DFT results

Crystal, Space group, Case, Functional, Mean atomic volume [A^3/atom], experiment
TiCr2SiC4, P3m1, -, BEEF-vdW, 11.1, -
orthorhombic yttrium indium oxide, -, at 3 GPa, HISS+SOC, 12.5, YInO3 (P63cm) at ambient pressure: volume = 13.86 Å³/atom (diffraction)